Task: estimate the DFT (r2SCAN) result for orthorhombic ZnGeN2 [Pna21].
Answer: volume 11.3 Å³/atom
As measured, it has a volume of 11.40 Å³/atom (diffraction).

Q: What does r2SCAN+U give for a random solid solution of NiₓSn₁₋ₓO (x = 0.938) [Fm3̄m]?
A: The volume is 9.6 Å³/atom.

Q: What does DFT (r2SCAN) give for a random solid solution of RuSi₁₋ₓZrₓ (x = 0.267) [Pm3̄m]?
A: The volume is 13.7 Å³/atom.

Q: What does r2SCAN+rVV10 give for AlPS₄ (aluminum thiophosphate) [C2/m]?
A: The volume is 20.4 Å³/atom.
Experimentally, AlPS4 (P222) has a volume of 23.99 Å³/atom (diffraction).

Q: What does r2SCAN+rVV10 give for CsScCl₃ [P6₃/mmc]?
A: The volume is 27.8 Å³/atom.
When it is measured, the volume is 28.28 Å³/atom (diffraction).

Task: estimate the r2SCAN+rVV10 result for ZnTeI [C2/m].
Answer: volume 33.1 Å³/atom

Q: What does r2SCAN+rVV10 give for Zr₂I₃Br [Pmn2₁]?
A: The volume is 30.8 Å³/atom.

Q: What does DFT (r2SCAN) give for wurtzite-stannite Cu₂HgGeS₄ [Pmn2₁]?
A: The volume is 19.9 Å³/atom.
In the lab, Cu2HgGeS4 (I-42m) shows a volume of 19.84 Å³/atom (diffraction).

Task: estimate the DFT (r2SCAN) result for a random solid solution of Al₃.₇₃₃Y₀.₂₆₇C₃ [R3̄m] (remark: The semilocal gap was 0.06 eV narrower at other k-points than at the end members' valleys, so the gap is too wide by about that).
Answer: volume 12.0 Å³/atom

Task: estimate the DFT (r2SCAN) result for AmPd₂Pt₃ [P6/mmm].
Answer: volume 18.2 Å³/atom

Q: What does r2SCAN+rVV10 give for a random alloy of Cu2Cd0.1Zn0.9GeTe4 [I-42m]?
A: The volume is 26.9 Å³/atom.

Task: estimate the r2SCAN+rVV10 result for a random solid solution of PtₓW₁₋ₓSe₂ (x = 0.857) [P3̄m1].
Answer: volume 21.8 Å³/atom